{"formula": "GeSiCSn", "sg": "R3m, No. 160", "case": "-2% strain applied along the [0001] axis", "xc": "rSCAN", "electronic density of states near the Fermi level (within about 0.2 eV) [states/eV per atom]": 0.020}
{"formula": "Hg₃CdS₂Te₂", "sg": "P4/mmm, No. 123", "xc": "SCAN", "remark": "doubtful: it includes the strain energy of another functional's geometry", "formation energy [eV per atom]": -0.06}
{"formula": "Fe-Co compound FeCo₉", "sg": "P6̄m2, No. 187", "case": "at a pressure of 6 GPa", "xc": "PBE", "net spin moment [μB per atom]": 1.63}
{"formula": "ordered Ge₁.₅Si₁.₅N₄", "sg": "Pm, No. 6", "case": "+1% strain applied along the [100] axis", "xc": "PBE+D3(BJ)", "calculated minimum vertical band gap [eV]": 3.131}
{"formula": "ordered W₀.₇₅Mo₀.₂₅Si₂", "sg": "Immm, No. 71", "xc": "PBEsol", "volume [Å³/atom]": 13.4}
{"formula": "magnesium lead nitride MgPbN₂", "sg": "P3m1, No. 156", "case": "at a pressure of 12 GPa", "xc": "PBE+D3(BJ)", "volume [Å³/atom]": 13.9}
{"formula": "cobalt tin telluride Co₃Sn₂Te₂", "sg": "R3̄m, No. 166", "xc": "r2SCAN", "remark": "doubtful: it includes the strain energy of another functional's geometry", "formation energy [eV per atom]": 0.19}
{"formula": "A15 V₃Si", "sg": "Pm3̄n, No. 223", "xc": "LDA (VWN)", "calculated band gap [eV]": 0.00, "expt.": "band gap = 0 eV (a metal, no gap)"}
{"formula": "BaGeF₆", "sg": "R3̄m, No. 166", "xc": "PBE", "remark": "without LO-TO splitting", "highest Γ-point phonon frequency [1/cm]": 596}
{"formula": "yttrium gallium aluminum arsenide Y₂GaAlAs₄", "sg": "Cm, No. 8", "xc": "r2SCAN", "remark": "doubtful: it includes the strain energy of another functional's geometry", "formation energy [eV per atom]": -0.77}
{"formula": "potassium scandium copper oxide KSc₂CuO₄", "sg": "C2/m, No. 12", "case": "at a pressure of 4 GPa", "xc": "PBEsol", "volume [Å³/atom]": 12.7}
{"formula": "ordered GaAs₀.₂₅Sb₀.₇₅", "sg": "Cm, No. 8", "case": "at a pressure of 0.5 GPa", "xc": "r2SCAN", "d_max from As to its first coordination shell [Å]": 2.529, "relative change in volume ΔV/V_0 [%]": -0.854}
{"formula": "gallium aluminum nitride Ga₂AlN₃", "sg": "P3̄m1, No. 164", "case": "at a pressure of 8 GPa", "xc": "PW91", "remark": "doubtful", "directional harmonic mean hole mass ⟨1/m_h*⟩⁻¹ [m_e]": 0.733}
{"formula": "lanthanum bismuth iron oxide LaBiFe₂O₆", "sg": "R3, No. 146", "case": "spin-unpolarized", "xc": "LDA", "calculated band gap [eV]": 0.00, "expt.": "LaBiFe2O6 (orthorhombic perovskite, Pnma): band gap = 2.17 eV (ceramic, UV-Vis-NIR diffuse reflectance)"}
{"formula": "Co-Ag-Al compound CoAg₂Al", "sg": "P3m1, No. 156", "case": "at a pressure of 5 GPa", "xc": "PBEsol", "volume [Å³/atom]": 14.1}
{"formula": "δ-HfN", "xc": "r2SCAN", "electronic density of states near the Fermi level (within about 0.2 eV) [states/eV per atom]": 0.301, "mean magnitude of the group velocity on the Fermi surface [10⁵ m/s]": 10.99}
{"formula": "gold indium antimonide Au₂In₃Sb", "sg": "R3m, No. 160", "xc": "PBEsol", "calculated band gap [eV]": 0.00}
{"formula": "calcite-type MnCO₃", "xc": "r2SCAN", "volume [Å³/atom]": 10.2, "expt.": "volume = 10.29 Å³/atom (295 K, diffraction)"}
{"formula": "SiGe", "sg": "P3m1", "case": "+1.5% uniaxial strain along [0001]", "xc": "PET-OMat-S (machine-learned potential)", "lowest optical phonon frequency at Γ (imaginary shown as negative) [1/cm]": 47.30}
{"formula": "indium aluminum phosphide In₅AlP₆", "sg": "Cm, No. 8", "xc": "RPBE", "calculated minimum vertical band gap [eV]": 1.075}
{"formula": "strontium vanadium thallium oxide Sr₄V₂TlO₉", "sg": "Fmm2, No. 42", "xc": "r2SCAN", "net spin moment [μB per atom]": 0.09}
{"formula": "TiSi₂O₆", "sg": "C222, No. 21", "case": "lattice fixed to that of SnSi₂O₆", "xc": "HSE03", "calculated band gap [eV]": 5.55}
{"formula": "HfZr5N6", "sg": "C2/m", "case": "+1.5% biaxial strain in the (010) plane, other dimensions held", "xc": "PBEsol", "electronic density of states near the Fermi level (within about 0.4 eV) [states/eV per atom]": 0.318, "strain energy E_s [meV/atom]": 9.892, "average in-plane stress (tensile positive) [GPa]": 8.988}
{"formula": "beta-CuI", "sg": "P6₃mc, No. 186", "xc": "PBE+D3(BJ)", "volume [Å³/atom]": 26.6, "expt.": "volume = 28.51 Å³/atom (diffraction)"}